First-principles data

Calculations on monoclinic Al<sub>2</sub>B<sub>2</sub>GaN<sub>5</sub> (space group Cm) with r²SCAN yield an average distance d<sub>avg</sub> from Al to the 4 nearest atoms of 1.863 angstrom. Calculations on rhombohedral SSeW (space group R3m) (+1% biaxial strain in the (0001) plane) with BEEF-vdW yield a cell volume per atom of 21 A^3/atom. With PET-OMat-S (machine-learned potential), we obtain for rhombohedral O<sub>3</sub>Te (space group R-3c) (-0.8% uniaxial strain along [0001]) an energy relative to the unstrained structure of 0.459 meV per atom and a uniaxial tensile stress (negative in compression) of -1.518 GPa. With HSE, we obtain for rhombohedral AsCdSeTl (space group R3m) (remark: doubtful: it includes the strain energy of another functional's geometry) an enthalpy of formation of -0.3 eV atom⁻¹. Calculations on orthorhombic InTe<sub>2</sub>Y (space group Amm2) with GGA-PBEsol yield an enthalpy of formation of -1.0 eV atom⁻¹. Calculations on monoclinic AgAu<sub>10</sub>Zn (space group C2/m) with HSE03 yield a cell volume per atom of 17 A^3/atom. Calculations on rhombohedral I<sub>6</sub>K<sub>2</sub>LaRb (space group R3) with HSE yield a calculated direct gap E<sub>g</sub>,dir of 4.835 eV. With HSE, we obtain for tetragonal PtRh<sub>5</sub> (space group P4/mmm) (remark: without LO-TO splitting) a highest Γ-point phonon frequency of 230 cm^-1. With DFT-LDA, we obtain for tetragonal FeHgNNi<sub>2</sub> (space group P4/mmm) (remark: doubtful: it includes the strain energy of another functional's geometry) an enthalpy of formation of -0.1 eV atom⁻¹. Calculations on HfThCl8 (space group I-4m2) with HSE (remark: doubtful: it includes the strain energy of another functional's geometry) yield a formation energy referenced to the I41/amd phases of ThCl<sub>4</sub> and HfCl<sub>4</sub> of 18.56 meV per atom. Calculations on hexagonal AgMg<sub>5</sub> (space group P-62m) with DFT-LDA yield an enthalpy of formation of -0.1 eV atom⁻¹. With r2SCAN-L, we obtain for tetragonal BePbSb<sub>2</sub> (space group I-42d) (+2% biaxial strain in the (100) plane, other dimensions held) an average DOS within approximately ±0.2 eV of the Fermi level of 0.124 states/eV per atom, an energy relative to the unstrained structure of 6.790 meV per atom and an average in-plane stress (tensile positive) of 1.801 GPa. With HSE, we obtain for LaYS2 (space group R-3m) a cell volume per atom of 23 A^3/atom. Calculations on cubic Ge<sub>4</sub>ScZr (space group F-43m) with MACE-MPA-0 (machine-learned potential) yield an enthalpy of formation of -0.1 eV atom⁻¹. With SOGGA, we obtain for hexagonal ordered Ta<sub>0.5</sub>Nb<sub>0.5</sub>C (space group P-6) a cell volume per atom of 12 A^3/atom. Calculations on trigonal ordered Sn<sub>1.25</sub>Si<sub>0.75</sub>C (space group P3m1) with r²SCAN yield an enthalpy of formation of 0.5 eV atom⁻¹. With SevenNet-0 (machine-learned potential), we obtain for cubic BNb<sub>2</sub>Ru<sub>6</sub> (space group Fm-3m) an enthalpy of formation of -0.2 eV atom⁻¹. With CAM-B3LYP+SOC, we obtain for monoclinic In<sub>2</sub>O<sub>7</sub>Ti<sub>2</sub> (space group C2/m) (-3% biaxial strain in the (001) plane) a cell volume per atom of 13 A^3/atom. With GGA-PBEsol, we obtain for rhombohedral LaO<sub>2</sub>Y (space group R-3m) a cell volume per atom of 20 A^3/atom. Calculations on orthorhombic MoV<sub>2</sub> (space group Fmmm) with PET-OMat-S (machine-learned potential) yield a VRH shear modulus G of 48.03 GPa, a Young's modulus (Voigt–Reuss–Hill average) of 133.3 GPa, a Poisson's ratio (Voigt–Reuss–Hill average) of 0.388, a v<sub>L</sub> (polycrystal) of 5.840 km s⁻¹, a S-wave velocity of the polycrystalline material of 2.498 km s⁻¹ and a Debye temperature from elastic wave velocities of 346.9 K. With spline MEAM (force field), we obtain for bct Si (space group I4/mmm) (+1.5% uniaxial strain along [001]) a cell volume per atom of 21 A^3/atom. When unstrained Si (Fd-3m) is measured, the volume is 20.02 Å³/atom (298 K, diffraction). Calculations on monoclinic SSe<sub>5</sub>Ti<sub>2</sub>Zr (space group Cm) with r2SCAN+rVV10 yield a density of 4.957 g cm⁻³, an avg. NN distance r<sub>NN</sub> of 2.526 angstrom, a lattice constant a of 13.69 angstrom, a cell length b of 3.612 angstrom, a lattice parameter c of 8.692 angstrom and a lattice angle β of the conventional cell of 106.9 degrees. Calculations on monoclinic KNaS<sub>4</sub>ScY (space group P2/m) with r2SCAN+D3(BJ) yield a total (electronic + ionic) dielectric constant of 15. Calculations on trigonal AlCu<sub>2</sub>GaO<sub>4</sub> (space group P-3m1) with r²SCAN yield a calculated electronic band gap of 1.7 eV. In the lab, CuAl0.5Ga0.5O2 (alloy, R-3m) shows a band gap of 2.84 eV (optical absorption). With HSE06+D3(BJ), we obtain for orthorhombic SSeSi (space group Cmmm) a cell volume per atom of 23 A^3/atom. Calculations on tetragonal NbSbZr (space group I4/mmm) with PET-MAD-S 1.6 (machine-learned potential) (remark: without LO-TO splitting) yield a highest Γ-point phonon frequency of 219 cm^-1. With N12, we obtain for rhombohedral OPSc<sub>2</sub> (space group R-3m) a ρλ perpendicular to the c-axis of 13.72 10⁻¹⁶ Ω m² and a c-axis resistivity–mean free path product of 11.21 10⁻¹⁶ Ω m². With TM, we obtain for Ca3ZnN2O (space group P4/mmm) an enthalpy of formation of -1.4 eV atom⁻¹. With HSE, we obtain for alpha-GeTe (+5.4% shear strain between [11-20] and [1-100]) a calculated direct gap E<sub>g</sub>,dir of 1.067 eV. Calculations on zinc-blende CdTe (space group F-43m) (+3% uniaxial strain along [110]) with r²SCAN yield a cell volume per atom of 36 A^3/atom. In experiments on unstrained CdTe (F-43m), the volume is 34.01 Å³/atom (diffraction). With r2SCAN+SOC, we obtain for tetragonal Ru<sub>3</sub>Si (space group P4/mmm) an average DOS within approximately ±0.2 eV of the Fermi level of 0.607 states/eV per atom. Calculations on hexagonal AsBaLi (space group P-6m2) with PBEsol0 yield a calculated direct gap E<sub>g</sub>,dir of 1.879 eV.